First-principles data

According to GGA-PBEsol, Hf2ZrN2 (space group R3m) (at 10 GPa) has a volume per atom of 13 Å³ per atom.
At the r²SCAN level, Mo₃Cr₃Ge₂ (molybdenum chromium germanide) (space group R32) shows a density of 9.070 g/cm3, a mean distance to the closest neighbouring atom of 2.436 angstrom, an a-axis length of 6.739 angstrom, a c lattice constant of 8.228 angstrom and a mean distance between the molybdenum site and the 14 closest atoms of 2.770 angstrom.
At the vdW-DF2 level, Li2AgAuP4 (space group P1) shows a volume per atom of 20 Å³ per atom.
At the GGA-PBEsol level, IrCo₂RuSi₄ (iridium cobalt ruthenium silicide) (space group Pmmm) shows a volume per atom of 12 Å³ per atom.
At the GGA-PBEsol level, TaRhAuZn (space group I-4m2) shows an a-axis length of 3.943 angstrom, a c lattice constant of 7.783 angstrom, a density of 14.99 g/cm3 and a mean distance to the closest neighbouring atom of 2.770 angstrom.
According to LDA, Al₄CO₄ (space group Cmc2₁) has an effective mass of electrons of 0.40 m_0.
According to rev-vdW-DF2, LuCsCl₂Br₂ (space group R3m) (at 2 GPa) (remark: doubtful) has a hole effective mass (harmonic mean over directions) of 1.303 m_0.
At the GGA-PBEsol level, wurtzite AlP (space group P6₃mc) (biaxially strained by -2.25% in the (0001) plane) (remark: doubtful) shows an effective mass of electrons of 0.33 m_0.
According to BEEF-vdW, Y₂Hf₂Rh₃ intermetallic (space group R3̄m) has a volume per atom of 21 Å³ per atom.
According to HSE, OsNi₆Cu intermetallic (space group P4/mmm) has a DOS near EF (about ±0.2 eV) of 0.593 states/eV per atom.
At the LDA level, L10 NiFe (space group P4/mmm) shows a volume per atom of 10 Å³ per atom. Experiment gives it a volume of 11.49 Å³/atom (diffraction).
At the GGA-PBEsol level, RuNi₂Ga intermetallic (space group P4/mmm) (at the lattice parameters of FeNi₂Ga) (remark: doubtful) shows a total magnetic moment per atom of 0.0 μB per atom.
At the GGA-PBEsol level, Pt₅NiZn₄ intermetallic (space group P4/mmm) shows a density of 15.63 g/cm3, a mean distance to the closest neighbouring atom of 2.637 angstrom, an a-axis length of 2.802 angstrom, a c lattice constant of 17.52 angstrom and a mean distance between the zinc site and the 12 closest atoms of 2.706 angstrom.
At the mBEEF level, Ir₇RhNi₂ intermetallic (space group P3m1) (remark: doubtful: the average over energy may be far from the value at the Fermi level itself, and can even change the other way) shows a DOS near EF (about ±0.2 eV) of 1.281 states/eV per atom.
According to PBEsol+SOC, Cu₆GeO₈ (space group Fm3̄m) (at 6 GPa) has a DOS near EF (about ±0.4 eV) of 0.420 states/eV per atom.
At the LDA level, NpGa6 (space group P4/mmm) shows a calculated band gap of 0.0 eV.
According to HSE06+BSE, K₂AuCuTe₂ (potassium gold copper telluride) (space group C2/m) has a median photon energy of the optical transitions of 3.600 eV.
At the HSE level, ZnSiO₃ (space group Ibam) (under uniaxial strain of -2% in the [001] direction) shows a calculated minimum direct band gap of 5.622 eV.
At the DD-r2SCANH level, Ba₃As₂S₈ (space group P3̄m1) (biaxially strained by +0.75% in the (0001) plane) shows an E_onset (α = 10 μm⁻¹) of 4.352 eV, a reflectivity at 589 nm of 14.98 %, an index of refraction at 589 nm of 2.263, a k (589 nm) of 0.000, an index of refraction at 193 nm of 2.914 and a k (193 nm) of 1.022.
According to HSE, ordered Mg₀.₅Cd₀.₅S₀.₅Se₀.₅ (space group R3m) (under uniaxial strain of +1.5% in the [0001] direction) has a volume per atom of 26 Å³ per atom.
According to r²SCAN, W2S3 (space group P21/m) (+1% biaxial strain in the (001) plane) has a volume per atom of 17 Å³ per atom.
According to HISS, C₆H₁₀S₂ (space group P2₁/c) has a calculated minimum direct band gap of 5.318 eV and a hole effective mass (harmonic mean over directions) of 1.458 m_0.
According to r²SCAN, Zr₃Si₅C₈ (space group P3m1) has a hole effective mass (harmonic mean over directions) of 0.388 m_0.
At the HSE level, Cs₂InH₅ (cesium indium hydride) (space group P4/mmm) (under uniaxial strain of +2% in the [110] direction) shows a calculated band gap of 2.5 eV.